crystal; space group; system; theory; volume per atom [Å^3/atom]; observed
TiSnSi2O8; Pm, #6; -; PBE; 9.9; -
HfTiSi2O8; Pm, #6; -3% biaxial strain in the (001) plane; PBE; 9.5; -
Ta-Al compound TaAl; P4/mmm, #123; -; MACE-MPA-0 (machine-learned potential); 16.7; -
Cu2InAlO4; C2/m; -; PBE+U; 12.3; -
Ba3Ti2SnO9; Cmmm; -1% biaxial strain in the (001) plane; rigid-ion Morse (force field); 13.1; -
Sc2TaVAl2As2; Pm, #6; at 6 GPa; PBEsol; 15.9; -
Mg2SnSiN4; I-4, #82; -3% biaxial strain in the (100) plane; MACE-MPA-0+D3(BJ) (machine-learned potential); 12.0; -
ordered W0.5Mo0.5; Cmme, #67; -1.5% biaxial strain in the (001) plane; PBE; 15.8; -
Ru3Pt; Pmm2; +1.6% uniaxial strain along [010]; PET-OMat-S (machine-learned potential); 14.3; -
AgCuGa2Se4; I-4; -2% biaxial strain in the (001) plane; PBEsol; 22.7; -
ordered Sc0.5Ga0.5N; P4/mmm, #123; -; SevenNet-l3i5 (machine-learned potential); 10.8; -
R8 elemental silicon; R-3, #148; -; PET-OMAD-S (machine-learned potential); 17.6; Si (Fd-3m): volume = 20.02 Å³/atom (diffraction)
calcium zinc oxide (CaZn3O4); I-42m, #121; -; r2SCAN; 13.1; -
magnesium monoxide (MgO); R-3m, #166; +1% biaxial strain in the (0001) plane; PET-MAD-S 1.6 (machine-learned potential); 9.5; unstrained MgO (Fm-3m): volume = 9.34 Å³/atom (diffraction)
Al2NCl; Pmn21, #31; -; rev-vdW-DF2; 16.9; -
Fe3CoB2; Fmm2; +0.8% uniaxial strain along [010]; MACE-MPA-0 (machine-learned potential); 8.9; -
Cd2In3ScO8; R-3m; -; MACE-MPA-0 (machine-learned potential); 14.2; -
GeCPb6; Cm; -; PBEsol; 27.4; -
RuCoIrPtSi8; Pmm2; +2.4% biaxial strain in the (001) plane; r2SCAN; 14.9; -
Cd2AsBr; R3m, #160; -; PBEsol; 30.2; -
cinnabar (HgS); P3221; -; PBEsol+D3(BJ); 21.5; volume = 23.55 Å³/atom (diffraction)
hafnium vanadium oxide (HfVO4); P21, #4; +3% biaxial strain in the (010) plane; PET-OMat-S (machine-learned potential); 11.8; -
vanadium germanide (V5Ge3); I4/mcm, #140; -; PET-OMat-S (machine-learned potential); 13.9; V5Ge3 (P63/mcm): volume = 14.23 Å³/atom (diffraction)
lead zinc iodide (PbZnI4); P3m1, #156; -1.2% biaxial strain in the (0001) plane; CHGNet 0.3.0+D3(BJ) (machine-learned potential); 35.2; -
BiGaSe2Te; R3m; -; LDA; 25.9; -
titanium tin sulfide (TiSn3S8); R-3m, #166; +1% uniaxial strain along [1-100]; SevenNet-l3i5 (machine-learned potential); 23.6; -
Cr-Fe-Sn compound Cr3Fe3Sn2; P-6m2, #187; -2% uniaxial strain along [0001]; PET-OMat-S (machine-learned potential); 13.9; -
In2PI; P-6m2; at 4 GPa; LDA; 28.4; -
hexagonal lanthanum oxysulphide; P-3m1, #164; -; PBEsol; 19.2; volume = 19.70 Å³/atom (diffraction)
Fe-Pt-Cu compound FePt2Cu; Pmmm, #47; -2% uniaxial strain along [010]; EAM (force field); 12.8; -
tin(II) sulfate (SnSO4); Pnma, #62; -; MACE-MPA-0 (machine-learned potential); 15.7; volume = 13.87 Å³/atom (diffraction)
ordered W0.25Mo0.75Se2; Pmm2, #25; -; rev-vdW-DF2; 20.6; -